## titanium (Ti) in P6/mmm
HSEsol results
theoretical electronic band gap: 0.00 eV
experimental value: Ti (P63/mmc): band gap 0 eV (a metal, no gap)

## Ba$_2$Sr$_2$CaO$_5$ in Cm
r2SCAN results
remark: doubtful
hole effective mass (harmonic mean over directions): 1.010 m_e

## Rh$_5$Ni in P4/mmm, at 4 GPa
WC results
mean density of states in a window of roughly ±0.2 eV centred on E$_F$: 1.436 states/eV per atom

## YCdCu in I4mm, on the lattice of YAgCu
LDA results
mean density of states in a window of roughly ±0.2 eV centred on E$_F$: 0.535 states/eV per atom
mean magnitude of the group velocity on the Fermi surface: 3.887 10⁵ m/s